Computed values

Q: What does PET-OMat-S (machine-learned potential) give for monoclinic Co9Ag2Cu [#6]?
A: The bulk modulus is 159 GPa.

Q: What does DFT (PBE) give for cubic VFeSb [#216] (same cell size and shape as NbFeSb)?
A: The bulk modulus is 106 GPa.

Task: estimate the PET-OMat-S (machine-learned potential) result for Zr3Ag4Ge2 [P-62m].
Answer: bulk modulus 114 GPa

Q: What does Stillinger-Weber (force field) give for trigonal ordered Hg0.5Zn0.5S0.75Se0.25 [#156]?
A: The bulk modulus is 79 GPa.

Q: What does EAM (force field) give for CoPdCu [P-3m1]?
A: The bulk modulus is 154 GPa.

Q: What does PET-OMat-S (machine-learned potential) give for trigonal Co2AuIn2 [#156]?
A: The bulk modulus is 99 GPa.

Q: What does DFT (PBE) give for tetragonal InBN2 [#115]?
A: The bulk modulus is 204 GPa.

Task: estimate the PET-OMat-S (machine-learned potential) result for orthorhombic Ni3AgCu2In2 [#25].
Answer: bulk modulus 123 GPa

Task: estimate the PET-OMAD-S (machine-learned potential) result for tetragonal NbAs [#109].
Answer: bulk modulus 155 GPa
In the lab, it shows a bulk modulus of 180 GPa (tetragonal, high-pressure XRD).

Task: estimate the MACE-MPA-0+D3(BJ) (machine-learned potential) result for ScGaAl2O6 [R3].
Answer: bulk modulus 211 GPa

Task: estimate the SevenNet-0 (machine-learned potential) result for monoclinic ordered Hf0.5Zr0.5NbN2 [#10].
Answer: bulk modulus 257 GPa

Task: estimate the DFT (PBEsol) result for Heusler Co2MnSi (same cell size and shape as Co2MnGa).
Answer: bulk modulus 203 GPa

Q: What does PET-OMat-S (machine-learned potential) give for orthorhombic RuCoNi3Al5 [#38]?
A: The bulk modulus is 167 GPa.

Task: estimate the DFT (PBEsol) result for L12 AuAg3 [#221].
Answer: bulk modulus 132 GPa

Task: estimate the DFT (PBE) result for hexagonal AuS [#186].
Answer: bulk modulus 66 GPa

Q: What does EAM (force field) give for tetragonal CoCu [#129]?
A: The bulk modulus is 136 GPa.